Simulation summary

GGA-PBE predicts that CsBa2AsCl2 [P-6m2] has a cell volume per atom of 39.7 A^3/atom.
GGA-PBEsol predicts that In3GaP3Sb [Pm] has a cell volume per atom of 26.2 A^3/atom.
PW91 gives rutile PdO2 (at 8 gigapascals) a cell volume per atom of 10.7 A^3/atom.
PET-MAD-S 1.6 (machine-learned potential) predicts that Sc4AlN5 [R-3m] has a cell volume per atom of 10.6 A^3/atom.
LDA gives CdGe4Se2Te3 [I4mm] a cell volume per atom of 24.6 A^3/atom.
GGA-PBE gives TaC2 [P6/mmm] a cell volume per atom of 9.2 A^3/atom.
PET-OMat-S+D3(BJ) (machine-learned potential) predicts that ScNbO4 [P-4m2] (at 2 gigapascals) has a cell volume per atom of 10.6 A^3/atom.
GGA-PBE gives BaSrZr2O6 [P4/mmm] (under biaxial strain of -0.8% in the (110) plane) a cell volume per atom of 14.7 A^3/atom.
PBE+D3(BJ) predicts that Cu2ZnSnO4 [P4mm] (at 2 GPa) has a cell volume per atom of 12.9 A^3/atom.
LDA predicts that SnGeO4 [Cmmm] has a cell volume per atom of 10.5 A^3/atom.
PET-OMat-S (machine-learned potential) gives Ti4Pt3NiSi8 [Pm] (-2% [001] uniaxial strain) a cell volume per atom of 15.3 A^3/atom.
SevenNet-0 (machine-learned potential) gives Pb2HfRuO6 [P4/mmm] a cell volume per atom of 13.6 A^3/atom.
GGA-PBEsol gives InAg3O2 [R-3m] (remark: doubtful: it relaxed to a cell whose proportions differ from the given one's by over 8%) a cell volume per atom of 18.2 A^3/atom.
GGA-PBEsol gives Bi2TaNbO8 [Pm] (-1.5% uniaxial strain along [100]) a cell volume per atom of 13.8 A^3/atom.
Measurements on GaP (F-43m) find a volume of 20.24 Å³/atom (diffraction). GGA-PBE predicts that 3C-GaP has a cell volume per atom of 20.8 A^3/atom.
Measurements on CuGaS2 (I-42d) find a volume of 18.75 Å³/atom (diffraction). PW91 predicts that chalcopyrite CuGaS2 [I-42d] has a cell volume per atom of 19.4 A^3/atom.
r²SCAN gives GaAlAsSb [P3m1] (+0.5% uniaxial strain along [1-100]) a cell volume per atom of 26.0 A^3/atom.
PBE+D3(BJ) gives NiSnH3 [Cmcm] a cell volume per atom of 11.2 A^3/atom.
CHGNet 0.3.0 (machine-learned potential) predicts that NbSiC2 [P3m1] (-1.5% [1-100] uniaxial strain) has a cell volume per atom of 12.2 A^3/atom.
GGA-PBEsol predicts that CdNi3O4 [Pm-3m] (+0.5% [111] uniaxial strain) has a cell volume per atom of 9.9 A^3/atom.
PET-MAD-S 1.6 (machine-learned potential) gives Zn2SSe [P3m1] (under biaxial strain of -0.75% in the (0001) plane) a cell volume per atom of 21.0 A^3/atom.
r²SCAN predicts that Hf2Ti3C5 [R-3m] (under biaxial strain of +1% in the (0001) plane) has a cell volume per atom of 11.3 A^3/atom.
GGA-PBEsol gives Ga7P6As [R3m] a cell volume per atom of 20.5 A^3/atom.
GGA-PBEsol gives Zn2GaSi [Fm-3m] a cell volume per atom of 15.9 A^3/atom.